DFT results

compound & symmetry & system & method & remark & maximum site-projected spin moment [μ_B] & measured \\
\hline
NiO & R-3m & - & optB86b-vdW+U & - & 1.676 & ordered moment = 1.94 μB (for Ni, 2 K, neutron powder diffraction) \\
CaFeSn3 (100) surface & I4mm & 9.4 Å film & r2SCAN & doubtful: the cells may differ in a second way, such as a distortion that only some of them made, so their differences needn't come from the stated change & 2.431 & - \\
Zn3Ta2O8 & C2/c & Cr_Ta defect, 1 in 4 & r2SCAN & doubtful & 0.964 & - \\
Na3Li3ZnNi2O6 & P31m & - & HSE06 & - & 1.602 & - \\
Sn3O4 & P2_1/c & Ta_Sn defect (3-fold site), 1 in 12 & r2SCAN & doubtful: differences from other cells or methods may come from unequal k-meshes, smearings or other settings & 0.230 & - \\
Pr2Ni2O3N & Fmmm & - & HSE06 & doubtful & 1.903 & - \\
KAgRuF6 & P312 & - & PBEsol & - & 1.235 & - \\
La2FeAlO6 (100) surface & I4/m & 5.4 Å film & HISS & not the ground state; doubtful: the result may have an error that comes from the set-up or the analysis & 4.043 & - \\